{"formula": "TiSe", "sg": "Pnma", "measured": "volume 17.56 Å³/atom (diffraction)", "xc": "PET-OMat-S (machine-learned potential)", "volume [Å³ per atom]": 17.6}
{"formula": "Fe4MoV5", "sg": "P4/mmm", "xc": "PET-OMat-S (machine-learned potential)", "shear modulus (Hill average) [GPa]": 68.08, "Young's modulus (Hill average) [GPa]": 183.2, "elastic constant C11 [GPa]": 280.8, "elastic constant C12 [GPa]": 167.9, "elastic constant C13 [GPa]": 143.8, "elastic constant C33 [GPa]": 310.7}
{"formula": "Zn4HgS3Se2", "sg": "Imm2", "xc": "PBEsol", "hole mass (harmonic mean over directions) [m_e]": 0.245}
{"formula": "PtZrSe3Te", "sg": "Cm", "xc": "MGGAC", "calculated band gap [eV]": 0.00}
{"formula": "ZnAu5", "sg": "P-62m", "case": "uniaxial strain ε = -0.5% along [0001]", "xc": "r2SCAN", "mean transverse strain [%]": 0.222}
{"formula": "VTaGe", "sg": "Imma", "xc": "HSE06", "elastic Debye temperature [K]": 409.2}
{"formula": "Bi2PbTe2Se2", "sg": "P2/m", "case": "uniaxial strain ε = +1.5% along [100]", "xc": "N12-SX", "calculated band gap [eV]": 0.85}
{"formula": "ZnSc2GdN", "sg": "P4/mmm", "xc": "r2SCAN", "elastic constant C13 [GPa]": 38.98, "elastic constant C33 [GPa]": 212.0, "elastic constant C44 [GPa]": 65.37, "largest spin moment on one atom [μB]": 7.036, "Poisson's ratio (Hill average)": 0.232, "longitudinal speed of sound in a polycrystal [km/s]": 5.659}
{"formula": "Al4Ga3Ba2Ge", "sg": "P-4m2", "case": "+4.5% isotropic strain within the (001) plane", "xc": "r2SCAN", "density of states within about 0.2 eV of the Fermi level [states/eV per atom]": 0.295, "mean in-plane stress, positive in tension [GPa]": 4.005}
{"formula": "Ga2Co2Ge", "sg": "P-3m1", "case": "+1% isotropic strain within the (0001) plane", "xc": "r2SCAN", "volume [Å³ per atom]": 13.5}
{"formula": "HgCd3SeS3", "sg": "Ima2", "xc": "GW (G₀W₀@r²SCAN)", "calculated band gap [eV]": 1.24}
{"formula": "Cd2Pb2SSe3", "sg": "Cm", "case": "pressure: 4.5 GPa", "xc": "r2SCAN", "calculated smallest direct gap [eV]": 1.154}
{"formula": "TaLaO4", "sg": "I41/a", "case": "pressure: 20 GPa", "xc": "TASK", "hole mass (harmonic mean over directions) [m_e]": 2.115}
{"formula": "Hg2Mn2SeTe3", "sg": "P3m1", "xc": "PBEsol", "magnetic moment [μB per atom]": 1.23}
{"formula": "Pd2Si", "sg": "P-62m", "case": "-1% isotropic strain within the (10-10) plane", "measured": "unstrained Pd2Si (P-62m): volume 13.94 Å³/atom (diffraction)", "xc": "HISS", "volume [Å³ per atom]": 13.8}
{"formula": "CoMnGe", "sg": "I4mm", "xc": "SevenNet-l3i5 (machine-learned potential)", "remark": "doubtful: it relaxed to a cell whose proportions differ from the given one's by over 8%", "volume [Å³ per atom]": 12.6}
{"formula": "ZnCdSSe", "sg": "P63mc", "xc": "HSE06", "volume [Å³ per atom]": 24.3}
{"formula": "CdBa2H6", "sg": "I4/mmm", "xc": "WC", "lowest optical phonon at the zone centre (negative if imaginary) [cm⁻¹]": 71.87}
{"formula": "InWO4", "sg": "Cmmm", "xc": "r2SCAN", "lattice constant a [Å]": 6.781, "lattice constant b [Å]": 7.007, "lattice constant c [Å]": 3.062, "density [g/cm³]": 8.280, "mean distance to the nearest neighbour [Å]": 1.984, "shortest distance from W to its first shell of neighbours [Å]": 1.898}
{"formula": "C3H3BrO2", "sg": "Cmc21", "xc": "r²SCAN+D3(BJ)", "median energy of the optical transitions [eV]": 8.753}
{"formula": "Y4H11F", "sg": "Cm", "xc": "PBEsol", "shear modulus (Hill average) [GPa]": 56.09, "Young's modulus (Hill average) [GPa]": 139.3, "Poisson's ratio (Hill average)": 0.241, "longitudinal speed of sound in a polycrystal [km/s]": 6.253, "transverse speed of sound in a polycrystal [km/s]": 3.650, "elastic Debye temperature [K]": 568.9}
{"formula": "Mg3VNi4", "sg": "R-3m", "case": "-0.8% uniaxial strain along [11-20]", "xc": "r2SCAN", "volume [Å³ per atom]": 13.1}
{"formula": "Al2CO", "sg": "R-3m", "xc": "MGGAC", "hole mass (harmonic mean over directions) [m_e]": 0.637}
{"formula": "SnIrCoMg", "sg": "F-43m", "case": "constrained to the MgRuIrSn lattice", "xc": "r2SCAN", "elastic Debye temperature [K]": 314.4}
{"formula": "NOIF4", "sg": "I4cm", "case": "pressure: 1 GPa", "xc": "PBEsol+D3(BJ)", "volume [Å³ per atom]": 14.7}
{"formula": "PuO", "sg": "R-3m", "case": "uniaxial strain ε = +0.8% along [1-100]", "xc": "PBEsol+SOC", "largest spin moment on one atom [μB]": 4.326, "largest orbital moment on one atom, in size [μB]": 1.859}
{"formula": "BiF3", "sg": "P63/mmc", "case": "at 5 GPa", "measured": "BiF3 (Fm-3m) at ambient pressure: volume 12.10 Å³/atom (295 K, diffraction)", "xc": "HSE06", "volume [Å³ per atom]": 12.5}
{"formula": "WFeO4Cl", "sg": "Pmmn", "case": "↑↓↑↓ spin order", "xc": "rev-vdW-DF2", "largest spin moment on one atom [μB]": 3.879, "energy relative to the parallel start [meV per Fe atom]": -22.74}
{"formula": "Au2Ni6La4SiGe7", "sg": "I-42m", "case": "+2% equibiaxial strain in (001), other strain components zero", "xc": "HSE06", "density of states within about 0.4 eV of the Fermi level [states/eV per atom]": 0.387, "energy relative to the unstrained cell [meV/atom]": 10.88, "mean in-plane stress, positive in tension [GPa]": 4.644}
{"formula": "C2H2N2O", "sg": "Pnma", "case": "pressure: 2 GPa", "xc": "PBEsol+D4", "volume [Å³ per atom]": 9.5}
{"formula": "Pd2Ag6Ru", "sg": "Immm", "case": "constrained to the RuPd2Pt6 lattice", "xc": "r2SCAN", "remark": "doubtful", "magnetic moment [μB per atom]": 0.23}
{"formula": "InGeSb", "sg": "R3m", "xc": "PET-OMat-S (machine-learned potential)", "elastic constant C44 [GPa]": 11.40, "Poisson's ratio (Hill average)": 0.305, "longitudinal speed of sound in a polycrystal [km/s]": 2.635, "transverse speed of sound in a polycrystal [km/s]": 1.397, "elastic Debye temperature [K]": 150.4}